Simulation summary

[DFT-PBEsol] L21 TiPd₂Sn: electronic density of states near the Fermi level (within about 0.2 eV) = 0.611 states/eV per atom, Fermi-surface average of vF = 3.430 10⁵ m/s
[PBEsol+SOC] Ta2Mn3Si [R-3m]: electronic density of states near the Fermi level (within about 0.2 eV) = 0.916 states/eV per atom, maximum site-projected spin moment = 1.116 μ_B, maximum absolute site-resolved orbital moment m_orb = 0.005 μ_B
[DFT-PBEsol] Ag, (111)-plane biaxial strain: +1.5%: electronic density of states near the Fermi level (within about 0.2 eV) = 0.266 states/eV per atom, Fermi-surface average of vF = 14.10 10⁵ m/s, polarization-averaged intraband plasma energy = 9.128 eV, intraband plasma frequency ωp (E ∥ ab) = 9.096 eV, Drude plasma frequency for light polarized along c = 9.190 eV, orientationally averaged ρλ figure of merit = 8.456 10⁻¹⁶ Ω m²; vs measured: unstrained Ag (Fm-3m): plasma energy = 9.1 eV (Drude, interband term separate), plasma energy = 9.2 eV (Drude plasma energy), plasma energy = 9.1 eV (Drude model parameter)
[AM05] orthorhombic intermetallic Ru₂AgCu₃ [Amm2, No. 38]: electronic density of states near the Fermi level (within about 0.2 eV) = 1.231 states/eV per atom
[DFT (LDA)] hexagonal intermetallic TaZnNi [P6₃/mmc, No. 194]: electronic density of states near the Fermi level (within about 0.2 eV) = 0.542 states/eV per atom
[DFT-r2SCAN] Nb5Fe [P4/mmm], -0.8% biaxial strain in the (001) plane: electronic density of states near the Fermi level (within about 0.2 eV) = 0.984 states/eV per atom, spin polarisation near the Fermi level = 9.86 %, maximum site-projected spin moment = 2.043 μ_B, total energy per atom referenced to zero strain = 1.750 meV/atom, mean in-plane normal stress in the tension-positive convention = -2.015 GPa
[SCAN] trigonal RaCd₂Sb₂ (radium cadmium antimonide) [P3̄m1, No. 164]: electronic density of states near the Fermi level (within about 0.2 eV) = 0.045 states/eV per atom
[WC] Zn7Al [P-6m2]: electronic density of states near the Fermi level (within about 0.2 eV) = 0.260 states/eV per atom
[SCAN] tetragonal ordered AuGa₀.₂₅Al₀.₇₅ [P4/mmm, No. 123]: electronic density of states near the Fermi level (within about 0.2 eV) = 0.307 states/eV per atom
[rMS-RPBEl] MnFe2ZnN [P4/mmm], +1% biaxial strain in the (110) plane: electronic density of states near the Fermi level (within about 0.2 eV) = 0.512 states/eV per atom, spin polarisation near the Fermi level = -46.04 %, maximum site-projected spin moment = 3.360 μ_B
[DFT-r2SCAN] tetragonal intermetallic TaPt₈ [I4/mmm, No. 139], +0.8% uniaxial strain parallel to [100]: electronic density of states near the Fermi level (within about 0.2 eV) = 0.825 states/eV per atom, total energy per atom referenced to zero strain = 0.622 meV/atom, uniaxial stress (+ tensile, − compressive) = 1.689 GPa
[DFT (LDA)] orthorhombic Ti₅Te (titanium telluride) [Cmmm, No. 65], pressurized to 8 GPa: electronic density of states near the Fermi level (within about 0.2 eV) = 1.382 states/eV per atom
[optB86b-vdW] tetragonal Zr₂As (zirconium arsenide) [P4/nmm, No. 129]: electronic density of states near the Fermi level (within about 0.2 eV) = 0.607 states/eV per atom
[DFT (LDA)] tetragonal intermetallic Ir₄NiAu [P4/mmm, No. 123]: electronic density of states near the Fermi level (within about 0.2 eV) = 1.127 states/eV per atom
[HSE06+D3(BJ)] trigonal Hf₂ZrSe₂Te₄ [P3m1, No. 156]: electronic density of states near the Fermi level (within about 0.2 eV) = 0.135 states/eV per atom, Voigt–Reuss–Hill shear modulus = 29.40 GPa, Young's modulus (Voigt–Reuss–Hill average) = 69.59 GPa, C11 = 93.58 GPa, C12 = 14.16 GPa, C13 = 14.34 GPa
[AM05] B20 PtAl [P2₁3, No. 198]: electronic density of states near the Fermi level (within about 0.2 eV) = 0.218 states/eV per atom
[PBEsol+SOC] Mg3Nd [Fm-3m]: electronic density of states near the Fermi level (within about 0.2 eV) = 1.738 states/eV per atom, maximum site-projected spin moment = 3.141 μ_B, maximum absolute site-resolved orbital moment m_orb = 2.695 μ_B; vs measured: ordered moment = 1.3 μB (for Nd, at 2 K, by neutron diffraction)
[AM05] cubic Sc₃ZrO (scandium zirconium oxide) [Pm3̄m, No. 221], lattice fixed to that of Y₃ZrO: electronic density of states near the Fermi level (within about 0.2 eV) = 1.886 states/eV per atom
[DFT-PBEsol] orthorhombic intermetallic WMoRuPt [Pmmm, No. 47], lattice fixed to that of NbMoRuPt: electronic density of states near the Fermi level (within about 0.2 eV) = 0.575 states/eV per atom, Fermi-surface average of vF = 5.697 10⁵ m/s, polarization-averaged intraband plasma energy = 6.186 eV, orientationally averaged ρλ figure of merit = 8.458 10⁻¹⁶ Ω m²
[DFT-r2SCAN] hexagonal NbWRuC (niobium tungsten ruthenium carbide) [P6̄m2, No. 187]: electronic density of states near the Fermi level (within about 0.2 eV) = 0.543 states/eV per atom
[vdW-DF2] HgNi [Pm-3m], -2.25% biaxial strain in the (001) plane, other dimensions held: electronic density of states near the Fermi level (within about 0.2 eV) = 0.687 states/eV per atom, Fermi-surface average of vF = 5.019 10⁵ m/s, total energy per atom referenced to zero strain = 9.856 meV/atom, mean in-plane normal stress in the tension-positive convention = -4.229 GPa
[DFT-r2SCAN] BaPtAu4 [Cmmm], at 2 GPa: electronic density of states near the Fermi level (within about 0.2 eV) = 0.277 states/eV per atom
[AM05] Cu5Ni [P4/mmm]: electronic density of states near the Fermi level (within about 0.2 eV) = 0.473 states/eV per atom
[MS1] orthorhombic Ca₂ScC₃ (calcium scandium carbide) [Immm, No. 71], lattice fixed to that of Ca₂ScO₃: electronic density of states near the Fermi level (within about 0.2 eV) = 0.940 states/eV per atom
[optB88-vdW] orthorhombic intermetallic Ti₂In [Cmcm, No. 63]: electronic density of states near the Fermi level (within about 0.2 eV) = 1.102 states/eV per atom
[DFT-PBEsol] tetragonal LaCu₂B₂C [I4/mmm, No. 139]: electronic density of states near the Fermi level (within about 0.2 eV) = 0.427 states/eV per atom, Voigt–Reuss–Hill shear modulus = 65.36 GPa, Young's modulus (Voigt–Reuss–Hill average) = 169.9 GPa, C11 = 235.8 GPa, C12 = 117.3 GPa, C13 = 109.5 GPa
[DFT-r2SCAN] orthorhombic ordered CGe₀.₅Si₃.₅ [Imm2, No. 44]: electronic density of states near the Fermi level (within about 0.2 eV) = 0.046 states/eV per atom
[TPSS] WMoO4 [Cmmm], -2.25% uniaxial strain along [001], other dimensions held: electronic density of states near the Fermi level (within about 0.2 eV) = 0.257 states/eV per atom
[HISS] CuGaW2O6 [R3], +1.6% biaxial strain in the (0001) plane, other dimensions held: electronic density of states near the Fermi level (within about 0.2 eV) = 0.380 states/eV per atom, total energy per atom referenced to zero strain = 7.372 meV/atom, mean in-plane normal stress in the tension-positive convention = 6.745 GPa
[DFT (LDA)] cubic intermetallic CoCu [Pm3̄m, No. 221]: electronic density of states near the Fermi level (within about 0.2 eV) = 0.814 states/eV per atom, Fermi-surface average of vF = 3.389 10⁵ m/s, spin polarisation near the Fermi level = -72.55 %, maximum site-projected spin moment = 1.344 μ_B
[DFT-r2SCAN] tetragonal ordered GdAs₀.₂Sb₀.₈ [I4/mmm, No. 139], lattice fixed to that of Y₅AsSb₄: electronic density of states near the Fermi level (within about 0.2 eV) = 0.101 states/eV per atom, spin polarisation near the Fermi level = 31.00 %, maximum site-projected spin moment = 6.796 μ_B
[DFT-PBEsol] cubic intermetallic TiMo₂Ir [F4̄3m, No. 216]: electronic density of states near the Fermi level (within about 0.2 eV) = 0.811 states/eV per atom, Fermi-surface average of vF = 3.339 10⁵ m/s, Voigt–Reuss–Hill shear modulus = 106.2 GPa, Young's modulus (Voigt–Reuss–Hill average) = 281.0 GPa, C11 = 412.0 GPa, C12 = 190.8 GPa